DFT results

Q: What does DFT-PBEsol give for IrPt2PdSi4 (Pm) (-1% uniaxial strain along [010])?
A: The longest Pd–X distance (X = first-shell neighbor) is 2.909 angstrom and the average strain perpendicular to the loading direction is 0.374 %.

Task: estimate the DFT (LDA) result for monoclinic CuScCl₂Br₂ (Cm).
Answer: enthalpy of formation -1.65 eV atom⁻¹

Q: What does SevenNet-0 (machine-learned potential) give for cubic Ni₂RhCo (Fm3̄m)?
A: The lowest optical phonon frequency at Γ (imaginary shown as negative) is 154.5 1/cm.

Task: estimate the DFT-PBE result for BaTiO2S (Pmm2) (remark: without LO-TO splitting).
Answer: maximum zone-center phonon frequency (no LO-TO splitting) 760 1/cm

Q: What does DFT-PBE give for CSi3 (C2/m)?
A: The V/N is 15.7 Å³ per atom.

Q: What does DFT-r2SCAN give for B1 YSb (at 1.5 GPa)?
A: The V/N is 29.2 Å³ per atom.
When YSb (Fm-3m) at ambient pressure is measured, the volume is 29.28 Å³/atom (diffraction).

Task: estimate the DFT-r2SCAN result for monoclinic NaFeO₂ (C2/m) (+2% biaxial strain in the (001) plane).
Answer: net magnetization 0.00 μB per atom
In experiments on unstrained NaFeO2 (R-3m), the saturation moment per atom is 1.25 μB (in a saturating field, pulsed-field magnetization to 25 T).

Task: estimate the DFT-PBE result for rhombohedral InGaO₃ (R3̄) (+2.25% shear strain between [1-100] and [11-20]) (remark: doubtful).
Answer: directionally averaged hole effective mass (harmonic mean) 1.607 m0